First-principles data

* Ag5PS4Cl2 (space group Amm2): LDA theoretical band gap 1.24 eV; vs measured: band gap = 2.71 eV (powder, UV-vis-NIR diffuse reflectance)